DFT results

When Te substituting for I in Mg2AsI (P3m1) (under -0.75% of biaxial strain in the (0001) plane (on the ordered crystal's own axes), 25% Te) is calculated with GGA-PBEsol, the computed max. energy gap near EF is 1.170 eV and the computed highest occupied to lowest unoccupied eigenvalue gap is 0.000 eV.

When the (100) surface plane of orthorhombic yttrium chromite (slab thickness = 11.2 Å) is calculated with GGA-PBE (remark: not the ground state), the average nearest-neighbor distance is 2.008 Å, the z_max − z_min of the slab's atomic positions is 10.15 Å and the min. internuclear distance is 1.887 Å.

When BiSb₃Se₃Te₃ (Cm) is calculated with HSE06@PBE (remark: doubtful: the step to a band edge, which was taken from another method's bands, may not hold here), the computed highest occupied to lowest unoccupied eigenvalue gap is 0.000 eV.

When wolframite-type ScTaO4 (P2/c) is calculated with r²SCAN, the computed Eg is 4.49 eV.

We ran WC on the (010) surface plane of K₂PbSiTe₄ (C2/m) (slab thickness = 8.4 Å) (remark: doubtful: it includes the strain energy of another functional's geometry) and found that its surface formation energy is 0.12 J/m².

When CaMnFeAs₂ (I4̄m2) is calculated with GGA-PBEsol, the ΔEf is -0.56 eV per atom.

When the (112̄0) surface plane of hexagonal tungsten(VI) oxide (P6/mmm) (slab thickness = 12.3 Å) is calculated with GGA-PBE (remark: doubtful: it includes the strain energy of another functional's geometry), the surface formation energy is 1.22 J/m².

We ran GGA-PBEsol on the (100) surface of ZrTiN2 (Pmmn) (9.3 Å film) and found that its WF is 3.58 eV.

We ran HSE06@PBE on the (100) surface plane of HfO₂ (hafnia) (P4₂/nmc) (slab thickness = 5.4 Å) and found that its IP is 5.98 eV.

When Ga(Si) (site 5 of 7) in MoSi₇C₈ (R3m) (3.57% Ga doping) is calculated with r²SCAN, the length of lattice vector a is 3.097 Å, the c is 61.86 Å, the doped-site bond distance d_avg, averaged over the 4 nearest neighbours is 1.999 Å and the per-atom volume change ΔV/V0 is 0.522 %.

We ran r2SCAN+rVV10 on SnPbI4 (P2/m) (remark: doubtful: it includes the strain energy of another functional's geometry) and found that its mixing energy relative to PbI₂ and SnI₂ in the P3̄m1 structure is 0.559 meV atom⁻¹.

When the (001) surface of Mn2IrPt (C2/m) (4.3 Å film) is calculated with LDA (remark: not the ground state; doubtful: it includes the strain energy of another functional's geometry), the surface formation energy is 2.64 J/m².

When Zn₃CdTe₂Se₂ (Fmm2) is calculated with GGA-PBE, the incompressibility is 46 GPa.

When Si substituting for Sn in alpha-Sn (Fd-3m) (1 in 32) is calculated with r²SCAN, the length of lattice vector a is 6.531 Å, the doped-site bond distance d_avg, averaged over the 4 nearest neighbours is 2.654 Å and the per-atom volume change ΔV/V0 is -1.626 %.

We ran LDA on a two-dimensional structure of WSeTe (P3̄m1) (4-layer) and found that its conduction band minimum below the vacuum level is 3.72 eV.

We ran HSE06@PBE on wurtzite CdS (P63mc) and found that its computed Eg is 1.98 eV. As measured, it has a band gap of 2.4 eV (greenockite).

We ran GGA-PBE on PtNiGeSi (Pmc2₁) and found that its length of lattice vector a is 3.524 Å, its lattice constant b is 5.954 Å, its c is 5.524 Å, its volumetric mass density is 10.16 g/cm³, its average nearest-neighbor distance is 2.391 Å and its min. internuclear distance is 2.357 Å.

When neutral Fᵢ in graphite (carbon) (P6₃/mmc) (48-atom supercell) is calculated with r²SCAN (remark: doubtful: the moment doesn't fit the electron count, so bands are partly filled on this k-mesh), the net μ_spin per cell is 0.556 μB and the largest local magnetic moment (spin contribution) is 0.058 μB.

We ran r²SCAN on the (111) surface of NbCd3 (Pm-3m) (12.2 Å film) and found that its D(E) averaged from about 0.2 eV below to about 0.2 eV above EF is 0.997 states/eV per atom.

We ran GGA-PBEsol on In3AsSb2 (P3m1) and found that its length of lattice vector a is 4.512 Å and its c is 11.06 Å.

When ZrTi₂Cr₂N₅ (R3m) is calculated with r²SCAN, the D(E) averaged from about 0.4 eV below to about 0.4 eV above EF is 0.252 states/eV per atom, the spin polarisation of the electronic states near the Fermi level is -14.94 % and the largest local magnetic moment (spin contribution) is 2.253 μB.

When Nb substituting for Ti in HfTiO4 (Pmc21) (1 in 4) is calculated with PBE0, the computed highest occupied to lowest unoccupied eigenvalue gap is 0.000 eV.

We ran PBE+D3(BJ) on a two-dimensional structure of shcherbinaite (vanadium(V) oxide) (2-layer) and found that its computed Eg is 1.90 eV. Experiment gives bulk V2O5 (Pmmn) a band gap of 2.3 eV.

We ran PET-MAD-S 1.6 (machine-learned potential) on KI (potassium iodide) (Pm3̄m) and found that its ΔEf is -1.79 eV per atom. Experiment gives KI (Fm-3m) a formation enthalpy of -330 kJ/mol (298 K, thermochemical table).

When LuRuB4 (Pbam) is calculated with GGA-PBE, the ΔEf is -0.63 eV per atom.

When the (111) surface of Pd (Fm-3m) (17.9 Å film) is calculated with GGA-PBEsol, the D(E) averaged from about 0.2 eV below to about 0.2 eV above EF is 2.172 states/eV per atom.

When In(Ta) in 1T-tantalum diselenide ((0001)-oriented, in-plane biaxial strain of -3%, 1 of 9 sites doped) is calculated with r²SCAN (remark: doubtful: it includes the strain energy of another functional's geometry), the substitution energy is 3.20 eV.

We ran SevenNet-0 (machine-learned potential) on the (001) surface plane of RuRh (C2/m) (slab thickness = 8.2 Å) and found that its surface formation energy is 2.22 J/m².

We ran GGA-PBEsol on Sn₂GeSTe₂ (P3m1) and found that its incompressibility is 44 GPa.

When the (001) surface plane of Ag (silver) (Fm3̄m) (slab thickness = 10.1 Å) is calculated with GGA-PBEsol, the average nearest-neighbor distance is 2.843 Å, the z_max − z_min of the slab's atomic positions is 8.046 Å and the min. internuclear distance is 2.837 Å.

When the (112̄0) surface plane of Pb₂STe (R3̄m) (slab thickness = 6.5 Å) is calculated with GGA-PBEsol, the average nearest-neighbor distance is 2.936 Å, the z_max − z_min of the slab's atomic positions is 4.601 Å and the min. internuclear distance is 2.858 Å.

When a (001)-oriented slab of NiFe (thickness ≈ 8 Å, indexed as {311} in the underlying cubic cell, Ru substituted for the outermost Fe) is calculated with LDA (VWN), the computed Eg is 0.00 eV.